{"formula": "HfNbTi2O8", "sg": "Cm", "case": "biaxially strained by -1.6% in the (100) plane", "xc": "GGA-PBEsol", "a [Å]": 12.62, "lattice constant b [Å]": 3.840, "c-axis length [Å]": 6.568, "density [g/cm³]": 5.383, "avg. NN distance rNN [Å]": 1.897, "min. Hf–1NN distance [Å]": 1.964}
{"formula": "Ge3Si2C", "sg": "Imm2", "xc": "GGA-PBEsol", "a [Å]": 3.613, "lattice constant b [Å]": 3.709, "c-axis length [Å]": 15.77, "density [g/cm³]": 4.497, "avg. NN distance rNN [Å]": 2.201, "min. Si–1NN distance [Å]": 2.035}
{"formula": "ZrGe2SiO8", "sg": "Cmmm", "xc": "GGA-PBEsol", "a [Å]": 6.217, "lattice constant b [Å]": 6.422, "c-axis length [Å]": 5.913, "density [g/cm³]": 5.522, "avg. NN distance rNN [Å]": 1.867, "min. Ge–1NN distance [Å]": 1.902}
{"formula": "TaNO", "sg": "C2/m", "case": "uniaxially strained by +1.6% along [100]", "xc": "GGA-PBEsol", "a [Å]": 13.26, "lattice constant b [Å]": 3.842, "c-axis length [Å]": 6.691, "density [g/cm³]": 8.642, "avg. NN distance rNN [Å]": 1.948, "min. O–1NN distance [Å]": 1.912, "experiment": "TaNO (C2/m): a = 12.931, b = 3.874, c = 6.698 Å (powder X-ray diffraction, on the paper's own axes)"}
{"formula": "NbMo2", "sg": "P-3m1", "case": "biaxially strained by +3.6% in the (0001) plane", "xc": "r²SCAN", "a [Å]": 4.665, "c-axis length [Å]": 2.690, "density [g/cm³]": 9.329, "avg. NN distance rNN [Å]": 2.690, "min. Mo–1NN distance [Å]": 2.690, "distance from molybdenum to the furthest atom in its first coordination sphere [Å]": 2.846}
{"formula": "Ag2Cu3NiSn2", "sg": "R3m", "xc": "GGA-PBE", "a [Å]": 4.470, "c-axis length [Å]": 22.35, "density [g/cm³]": 9.052, "avg. NN distance rNN [Å]": 2.654, "min. Sn–1NN distance [Å]": 2.703, "distance from tin to the furthest atom in its first coordination sphere [Å]": 3.073}
{"formula": "SrFe3Ti4O12", "sg": "Im-3", "xc": "PBE+U", "a [Å]": 7.580}
{"formula": "ordered InAs0.75P0.25", "sg": "P-43m", "xc": "GGA-PBE", "a [Å]": 6.130, "density [g/cm³]": 5.155, "avg. NN distance rNN [Å]": 2.631}
{"formula": "LuNbO4", "sg": "P-4m2", "case": "at 20 GPa", "xc": "GGA-PBEsol", "a [Å]": 3.446, "density [g/cm³]": 9.226, "avg. NN distance rNN [Å]": 2.047, "min. Nb–1NN distance [Å]": 1.998, "distance from niobium to the furthest atom in its first coordination sphere [Å]": 1.998, "ΔV/V0 [%]": -8.219}
{"formula": "Pb2ZrTiO6", "sg": "P4/mmm", "case": "started as P4/mmm", "xc": "r²SCAN", "a [Å]": 5.710, "c-axis length [Å]": 4.079, "density [g/cm³]": 8.109, "avg. NN distance rNN [Å]": 2.159, "minimum Pb–neighbor distance d_min [Å]": 2.855}
{"formula": "CaMgB8", "sg": "Pmn21", "case": "-0.5% biaxial strain in the (001) plane", "xc": "GGA-PBE", "a [Å]": 4.370, "lattice constant b [Å]": 5.388, "c-axis length [Å]": 7.944, "density [g/cm³]": 2.679, "avg. NN distance rNN [Å]": 1.871, "min. B–1NN distance [Å]": 1.678}
{"formula": "Ag3SnP7", "sg": "P21/m", "case": "biaxially strained by +1% in the (001) plane", "xc": "r²SCAN", "a [Å]": 6.441, "lattice constant b [Å]": 11.25, "c-axis length [Å]": 6.513, "density [g/cm³]": 4.894, "avg. NN distance rNN [Å]": 2.317, "min. Sn–1NN distance [Å]": 2.635, "experiment": "Ag3SnP7 (P21/m): a = 6.36, b = 11.071, c = 6.518 Å (diffraction structure determination, on the paper's own axes)"}
{"formula": "ordered TiSi0.5Ge0.5", "sg": "Pmma", "case": "biaxially strained by +2% in the (010) plane", "xc": "r²SCAN", "a [Å]": 6.505, "lattice constant b [Å]": 3.471, "c-axis length [Å]": 6.289, "density [g/cm³]": 4.595, "avg. NN distance rNN [Å]": 2.611, "min. Ge–1NN distance [Å]": 2.611}
{"formula": "Ti4Co7Ge6", "sg": "Im-3m", "case": "at 2 GPa", "xc": "GGA-PBEsol", "a [Å]": 7.535, "density [g/cm³]": 8.073, "avg. NN distance rNN [Å]": 2.427, "min. Ti–1NN distance [Å]": 2.664, "distance from titanium to the furthest atom in its first coordination sphere [Å]": 2.705, "ΔV/V0 [%]": -0.993}
{"formula": "CsSb2Se6", "sg": "Fd-3m", "case": "at p = 4.5 GPa", "xc": "GGA-PBE", "a [Å]": 13.07, "density [g/cm³]": 5.063, "avg. NN distance rNN [Å]": 2.747, "min. Se–1NN distance [Å]": 2.636, "distance from selenium to the furthest atom in its first coordination sphere [Å]": 2.636, "ΔV/V0 [%]": -11.13}
{"formula": "NiZnInSb", "sg": "P3m1", "xc": "GGA-PBE", "a [Å]": 4.242, "c-axis length [Å]": 5.082, "density [g/cm³]": 7.560, "avg. NN distance rNN [Å]": 2.601, "min. In–1NN distance [Å]": 2.679, "distance from indium to the furthest atom in its first coordination sphere [Å]": 2.852}
{"formula": "MgCdSn2O6", "sg": "R3", "xc": "GGA-PBE", "a [Å]": 5.455, "c-axis length [Å]": 14.65, "density [g/cm³]": 6.205, "avg. NN distance rNN [Å]": 2.094, "min. O–1NN distance [Å]": 2.069, "distance from oxygen to the furthest atom in its first coordination sphere [Å]": 2.233}
{"formula": "Ti2Si3C5", "sg": "R3m", "case": "biaxially strained by +3% in the (0001) plane", "xc": "GGA-PBE", "a [Å]": 3.270, "c-axis length [Å]": 39.08, "density [g/cm³]": 3.305, "avg. NN distance rNN [Å]": 1.948, "min. C–1NN distance [Å]": 1.898, "distance from carbon to the furthest atom in its first coordination sphere [Å]": 2.083}
{"formula": "SnGeSi2O8", "sg": "Imm2", "case": "biaxially strained by +2% in the (010) plane", "xc": "GGA-PBEsol", "a [Å]": 6.288, "lattice constant b [Å]": 6.276, "c-axis length [Å]": 5.863, "density [g/cm³]": 5.390, "avg. NN distance rNN [Å]": 1.826, "min. O–1NN distance [Å]": 1.775}
{"formula": "TiWO4", "sg": "Cmmm", "case": "biaxially strained by -1.2% in the (001) plane", "xc": "GGA-PBE", "a [Å]": 6.596, "lattice constant b [Å]": 6.834, "c-axis length [Å]": 2.901, "density [g/cm³]": 7.511, "avg. NN distance rNN [Å]": 1.974, "min. W–1NN distance [Å]": 1.955}
{"formula": "InAlN2", "sg": "R3m", "case": "+0.8% uniaxial strain along [0001]", "xc": "GGA-PBE", "a [Å]": 3.326, "c-axis length [Å]": 33.40, "density [g/cm³]": 5.287, "avg. NN distance rNN [Å]": 1.992, "min. Al–1NN distance [Å]": 1.877, "distance from aluminum to the furthest atom in its first coordination sphere [Å]": 2.011}
{"formula": "ReO3-type ScF3", "xc": "GGA-PBE", "a [Å]": 4.059, "density [g/cm³]": 2.532, "avg. NN distance rNN [Å]": 2.029, "experiment": "a = 4.01 Å (cubic, A-site-vacant perovskite), density = 2.53 g/cm³ (293 K)"}
{"formula": "CaPtBi", "sg": "P-6m2", "case": "at p = 2 GPa", "xc": "GGA-PBEsol", "a [Å]": 4.699, "c-axis length [Å]": 3.572, "density [g/cm³]": 10.80, "avg. NN distance rNN [Å]": 2.891, "⟨d⟩ from the Ca site to its 12 NNs [Å]": 3.248}
{"formula": "3R-WS2", "sg": "R3m", "xc": "rev-vdW-DF2", "a [Å]": 3.173, "c-axis length [Å]": 18.55, "density [g/cm³]": 7.638, "avg. NN distance rNN [Å]": 2.416, "experiment": "a = 3.149, c = 18.434 Å (3R), density = 7.73 g/cm³ (3R)"}
{"formula": "Co3Bi2S2", "sg": "C2/m", "xc": "GGA-PBE", "a [Å]": 10.85, "lattice constant b [Å]": 8.011, "c-axis length [Å]": 7.953, "density [g/cm³]": 8.477, "avg. NN distance rNN [Å]": 2.311, "conventional unit-cell parameter β [deg]": 131.7}
{"formula": "Co3PdSi4", "sg": "R3", "case": "at p = 4 GPa", "xc": "GGA-PBEsol", "a [Å]": 6.287, "c-axis length [Å]": 7.832, "density [g/cm³]": 7.350, "avg. NN distance rNN [Å]": 2.321}
{"formula": "KCdI3", "sg": "Pm-3m", "case": "at 2 GPa", "xc": "r²SCAN", "a [Å]": 5.794, "density [g/cm³]": 4.544, "avg. NN distance rNN [Å]": 3.137, "min. Cd–1NN distance [Å]": 2.897, "distance from cadmium to the furthest atom in its first coordination sphere [Å]": 2.897, "ΔV/V0 [%]": -7.277}
{"formula": "SiCO4", "sg": "Cmmm", "case": "at p = 4 GPa", "xc": "PBE+D3(BJ)", "a [Å]": 5.940, "lattice constant b [Å]": 6.148, "c-axis length [Å]": 2.422, "density [g/cm³]": 3.908, "avg. NN distance rNN [Å]": 1.627, "min. O–1NN distance [Å]": 1.583}
{"formula": "W2MoO9", "sg": "P-3m1", "xc": "r²SCAN", "a [Å]": 5.379, "c-axis length [Å]": 6.586, "density [g/cm³]": 6.115, "avg. NN distance rNN [Å]": 1.899, "min. Mo–1NN distance [Å]": 1.896, "distance from molybdenum to the furthest atom in its first coordination sphere [Å]": 1.896}
{"formula": "AuSbAsCl", "sg": "P3m1", "xc": "PBE+D3(BJ)", "a [Å]": 3.746, "c-axis length [Å]": 22.48, "density [g/cm³]": 7.824, "avg. NN distance rNN [Å]": 2.752, "min. As–1NN distance [Å]": 2.617, "distance from arsenic to the furthest atom in its first coordination sphere [Å]": 2.846}
{"formula": "ordered Hg0.5Zn0.5Se", "sg": "P3m1", "case": "uniaxially strained by +1% along [0001]", "xc": "GGA-PBEsol", "a [Å]": 4.132, "c-axis length [Å]": 6.946, "density [g/cm³]": 6.856, "avg. NN distance rNN [Å]": 2.508, "min. Se–1NN distance [Å]": 2.450, "distance from selenium to the furthest atom in its first coordination sphere [Å]": 2.634}
{"formula": "Cd2HgF6", "sg": "Immm", "case": "+1% biaxial strain in the (100) plane", "xc": "LDA", "a [Å]": 3.741, "lattice constant b [Å]": 5.421, "c-axis length [Å]": 11.47, "density [g/cm³]": 7.698, "avg. NN distance rNN [Å]": 2.309, "min. Cd–1NN distance [Å]": 2.300}